Simulation summary

Within DFT (PBEsol), F₂O₉Pb₂Ti₄ (C2/m) (+2% isotropic strain within the (010) plane) is found to have a calculated energy gap of 2.36 eV. Experiment gives unstrained F2O9Pb2Ti4 (C2/m) an optical gap of 3.0 eV (at an unstated temperature, by diffuse reflectance spectroscopy). Within DFT (PBEsol), Se₂Sn₂TiZr (P4mm) (at 1 GPa) is found to have a cell volume per atom of 20.4 Å3/atom.